{"formula": "Zn16Be16OTe31", "sg": "Imm2", "xc": "HSEsol", "computed bandgap energy [eV]": 2.45}
{"formula": "BaGe3O4", "sg": "P-62c", "xc": "DD-r²SCANH with spin-orbit coupling", "computed bandgap energy [eV]": 3.75}
{"formula": "Dy2OS2", "sg": "Pnma", "xc": "HSE06", "remark": "4f levels left out", "computed bandgap energy [eV]": 3.14}
{"formula": "tetragonal Ir4Sn5", "sg": "P-4c2", "xc": "HSE06", "computed bandgap energy [eV]": 0.00}
{"formula": "tetragonal Zr2TiO6", "sg": "P42/mnm", "xc": "r2SCAN", "computed bandgap energy [eV]": 2.99}
{"formula": "TiNbN2", "sg": "P63/mmc", "xc": "HSE06", "computed bandgap energy [eV]": 0.00}
{"formula": "CuNb3O8", "sg": "C2/m", "xc": "HSE06", "computed bandgap energy [eV]": 1.76, "lab value": "CuNb3O8 (P21/c): band gap = 1.27 eV (powder, optical absorption edge)"}
{"formula": "Bi4O4Te3", "sg": "Amm2", "xc": "HSE06", "computed bandgap energy [eV]": 0.00}